Within PBEsol+SOC, Al2Fe7 in P-3m1 (at 3 GPa) is found to have a net moment of 1.66 μB/atom.
L12 CrPd3 in Pm-3m (-0.5% uniaxial strain along [001]) was studied in GGA-PBEsol, where its net moment equals 0.00 μB/atom.
Within GGA-PBEsol, FeMgO2 in I4_1/amd is found to have a net moment of 0.99 μB/atom.
Within AM05, FeMnMo2 in F-43m is found to have a net moment of 0.78 μB/atom.
Within DFT-LDA, CrRu2Ga in Fm-3m is found to have a net moment of 0.27 μB/atom.
Within SCAN+rVV10, AsGd2O2 in I4/mmm is found to have a net moment of 2.78 μB/atom.
Co4Al3Ge in P4/mmm was studied in HSE, where its net moment equals 0.32 μB/atom.
Within PBEsol+SOC, CoNiO2Te2 in P4mm (-2.4% biaxial strain in the (001) plane) is found to have a net moment of 0.13 μB/atom.
Within GGA-PBEsol, MnFe2Si in Fm-3m (+0.8% biaxial strain in the (110) plane) is found to have a net moment of 0.75 μB/atom. Measurements on unstrained MnFe2Si (Fm-3m) find a saturation moment per atom of 0.65 μB (magnetization).
MnAu2Ga in Fm-3m was studied in OFR2, where its net moment equals 1.01 μB/atom.
Within GGA-PBEsol, BiLaO6Ru in P312 is found to have a net moment of 0.22 μB/atom.
Br2I2MnPb in C2/m (on the lattice of PbCdBr2I2) was studied in HSE06+D3(BJ), where its net moment equals 0.83 μB/atom.